Computed values

Crystal  Space group  Functional  Remark  Calculated band gap Eg [eV]  measured
Cd1 Cu2 S2 Se2 Si1  No. 5  hybrid DFT (HSE06)  -  1.87  -
pyrochlore Nd2Pt2O7  -  hybrid DFT (HSE06)  4f levels left out  2.67  -
Ag1 Al2 Cu1 S4  No. 82  DFT (r2SCAN)  -  2.18  -
CdI2-type GeI2  P-3m1  HSE06+D3  -  2.49  band gap 2.59 eV (optical measurement)
CaAl4O7  C2/c  DD-RSH-CAM  -  8.29  -
Ca2 N2 Zn1  No. 139  DFT (r2SCAN)  -  1.01  band gap 1.6 eV (crystalline Ca2 N2 Zn1, powder)
spinel HgIn2S4  -  hybrid DFT (HSE06)  -  1.50  band gap 2.0 eV (spinel)
β-GeS2  P21/c  HSE06+D3  -  3.50  GeS2 (amorphous, glass): optical gap 3.2 eV (approximate)
C4 Mn1 Tb2  No. 72  DFT (r2SCAN)  4f levels left out  0.00  -
double perovskite Ba2NiMoO6  No. 225  r2SCAN+U  -  2.76  -
Cd1 Mg1 Se4 Zn2  No. 121  DD-RSH-CAM with spin-orbit coupling  -  2.95  -
K2 O4 Zn3  No. 15  DFT (r2SCAN)  -  1.99  -